Q: What does DFT (PBEsol) give for FeMn3Zn4 (P4/mmm)?
A: The magnetic moment per atom is 1.30 μ_B/atom.

Task: estimate the DFT (PBE) result for TiCrCo4 (F-43m).
Answer: magnetic moment per atom 1.16 μ_B/atom

Q: What does DFT (PBE) give for MnFeCo6 (P4/mmm) (+0.8% biaxial strain in the (110) plane) (remark: doubtful)?
A: The magnetic moment per atom is 0.94 μ_B/atom.

Task: estimate the PBE+U result for Na₄Co₃O₆ (Cm, no. 8).
Answer: magnetic moment per atom 0.54 μ_B/atom

Task: estimate the DFT (PBEsol) result for Fe2CoPtB2 (Cm).
Answer: magnetic moment per atom 0.90 μ_B/atom

Q: What does r2SCAN meta-GGA give for Ca₂FeNbO₆ (P2₁/m, no. 11)?
A: The magnetic moment per atom is 0.00 μ_B/atom.

Task: estimate the WC result for MnFePt (Fmm2, no. 42).
Answer: magnetic moment per atom 0.00 μ_B/atom

Q: What does DFT (PBE) give for Hf₂TiVO₈ (P-42m, no. 111)?
A: The magnetic moment per atom is 0.08 μ_B/atom.

Task: estimate the DFT (PBE) result for Cr₃MnSe₄ (P2/m, no. 10) (uniaxially strained by +3.6% along [100], zero transverse strain).
Answer: magnetic moment per atom 0.10 μ_B/atom

Task: estimate the r2SCAN meta-GGA result for Mn₂Co₂Ta₂O₉ (P-3c1, no. 165).
Answer: magnetic moment per atom 1.07 μ_B/atom

Q: What does PBE+U give for Co₄TiSiO₈ (P1, no. 1)?
A: The magnetic moment per atom is 0.00 μ_B/atom.

Q: What does r2SCAN meta-GGA give for Sr₅Mn₅O₁₄ (P-3m1, no. 164)?
A: The magnetic moment per atom is 0.71 μ_B/atom.

Q: What does PBE+U give for CaNi2Pb2O7 (Cmc21)?
A: The magnetic moment per atom is 0.00 μ_B/atom.

Task: estimate the PBE+U result for HgCrO2 (Pnma).
Answer: magnetic moment per atom 0.00 μ_B/atom

Task: estimate the HSE06 hybrid DFT result for Ca₂Cr₂O₅ (Pbam, no. 55) ((001) plane strained biaxially by +1%) (remark: not the ground state).
Answer: magnetic moment per atom 0.67 μ_B/atom

Task: estimate the DFT (PBE) result for Mn₂NiZnAl₄ (Pmmm, no. 47) ((001) plane strained biaxially by -1.5%).
Answer: magnetic moment per atom 0.57 μ_B/atom

Q: What does DFT (PBEsol) give for MoCr3O8 (Cmmm) (at 1.5 GPa)?
A: The magnetic moment per atom is 0.66 μ_B/atom.

Task: estimate the r2SCAN meta-GGA result for CdMnTe2 (P-3m1).
Answer: magnetic moment per atom 1.25 μ_B/atom

Q: What does DFT (PBE) give for Ba₂CrMnO₆ (P-3m1, no. 164)?
A: The magnetic moment per atom is 0.38 μ_B/atom.

Q: What does DFT (PBE) give for Cd₃MnO₄ (Pm-3m, no. 221)?
A: The magnetic moment per atom is 0.00 μ_B/atom.

Q: What does DFT-LDA give for NiAlF₅ (Immm, no. 71)?
A: The magnetic moment per atom is 0.29 μ_B/atom.

Q: What does DFT (PBEsol) give for FeZrO₃ (R-3, no. 148) (constrained to the MnZrO₃ lattice)?
A: The magnetic moment per atom is 0.00 μ_B/atom.

In experiments on Fe5B2P (I4/mcm), the net moment is 1.07 μB/atom (with about 12% of the phosphorus replaced by boron, at 2 K, by magnetometry, on a single crystal).
Task: estimate the DFT-LDA result for Fe5B2P (I4/mcm) (+4.5% biaxial strain in the (001) plane).
Answer: magnetic moment per atom 0.86 μ_B/atom

Q: What does r2SCAN meta-GGA give for cubic perovskite potassium chromium trifluoride?
A: The magnetic moment per atom is 0.80 μ_B/atom.